DFT results

In experiments on K3Cu3P2 (R-3m) at ambient pressure, the volume is 23.53 Å³/atom (diffraction).
Q: What does r2SCAN meta-GGA give for K₃Cu₃P₂ (R-3m) (under 4 GPa)?
A: The mean atomic volume is 20.8 Å³/atom.

Task: estimate the r2SCAN meta-GGA result for V₃Cu (Cmmm) (under 5 GPa).
Answer: mean atomic volume 12.4 Å³/atom